Calculated properties

Sc6Fe2Pb (space group Immm) by r²SCAN -> calculated E_gap 0.0 eV
zinc blende beryllium telluride by r²SCAN -> calculated E_gap 2.4 eV; vs experiment: band gap 2.8 eV (indirect)
Mg₂TaN₃ (space group Cmc2₁) by r²SCAN -> calculated E_gap 3.4 eV
RhIr₃ (space group I4/mmm) by r²SCAN -> calculated E_gap 0.0 eV
Ba₂CuO₂Se (space group C2/m) by HSE06 -> calculated E_gap 1.5 eV
Er₆Pd₂Al (space group Immm) by r²SCAN (remark: 4f levels left out) -> calculated E_gap 0.0 eV
GaGeSe (space group R-3m) by HSE06 -> calculated E_gap 1.0 eV
Mg₂CdO₃ (space group P-3m1) by G0W0 with spin-orbit coupling -> calculated E_gap 4.3 eV
Ba₃V₂O₈ (barium orthovanadate) (space group R-3m) by r²SCAN -> calculated E_gap 4.2 eV; vs experiment: band gap 3.57 eV (powder, UV-vis diffuse reflectance)
InGaTe3 (space group Cc) by r²SCAN -> calculated E_gap 1.0 eV
AlB2-type zirconium diboride (space group P6/mmm) by r²SCAN -> calculated E_gap 0.0 eV
BaSi2-type barium digermanide by HSE06 -> calculated E_gap 0.9 eV; vs experiment: band gap 1.0 eV (orthorhombic)